Computed values

orthorhombic Pr2SiO4Te by r2SCAN meta-GGA -> mean atomic volume 16.4 A^3/atom [observed: volume = 16.14 Å³/atom (diffraction)]
Rb3Zn2CoF9 in P-3m1 by r²SCAN+U -> mean atomic volume 13.9 A^3/atom
Y6Au5Sn in Cmmm by r2SCAN meta-GGA -> mean atomic volume 23.7 A^3/atom
YPtGa2 in Cmcm by r2SCAN meta-GGA -> mean atomic volume 18.3 A^3/atom
Li3GaAl2O6 in C2/m by r2SCAN meta-GGA -> mean atomic volume 8.3 A^3/atom
C28H12F4I2N2 in P-1 by r²SCAN+rVV10 -> mean atomic volume 11.7 A^3/atom [observed: volume = 12.53 Å³/atom (293 K, diffraction)]
SrMg11Al in C2/m by r2SCAN meta-GGA -> mean atomic volume 24.1 A^3/atom
MnRhZn6 in Fm-3m by r2SCAN meta-GGA -> mean atomic volume 13.6 A^3/atom
YCu4Ge2 in P42/mnm by r2SCAN meta-GGA -> mean atomic volume 15.1 A^3/atom
SrCaHf2O6 in Pmc21 by r2SCAN meta-GGA -> mean atomic volume 13.2 A^3/atom
MgIn12Ga7 in R-3 by r2SCAN meta-GGA -> mean atomic volume 23.5 A^3/atom
GdBi3Cr4O12 in Pm by r²SCAN+U -> mean atomic volume 11.6 A^3/atom
SrGe7N10 in Pc by r2SCAN meta-GGA -> mean atomic volume 13.9 A^3/atom
Ba2PdAu4Sn3 in P-4m2 by r2SCAN meta-GGA -> mean atomic volume 25.4 A^3/atom
Cs6Au2HCl3 in C2/m by r²SCAN+rVV10 -> mean atomic volume 41.4 A^3/atom
Sc2NiPdC in P4/mmm by r2SCAN meta-GGA -> mean atomic volume 15.0 A^3/atom
Cs2HI in R-3m by r²SCAN+rVV10 -> mean atomic volume 42.9 A^3/atom
MgZrRuIr in F-43m by r2SCAN meta-GGA -> mean atomic volume 16.1 A^3/atom
FeIrO4 in P2/c by r²SCAN+U -> mean atomic volume 10.4 A^3/atom
SrPd5Si2 in Immm by r2SCAN meta-GGA -> mean atomic volume 17.2 A^3/atom
CaLa3Pd4 in Im-3m by r2SCAN meta-GGA -> mean atomic volume 23.9 A^3/atom
HfPd5P in P4/mmm by r2SCAN meta-GGA -> mean atomic volume 15.5 A^3/atom
Cs2KDyCl6 in Fm-3m by r²SCAN+rVV10 -> mean atomic volume 33.9 A^3/atom
SrAgZnGe2 in I-4m2 by r2SCAN meta-GGA -> mean atomic volume 20.9 A^3/atom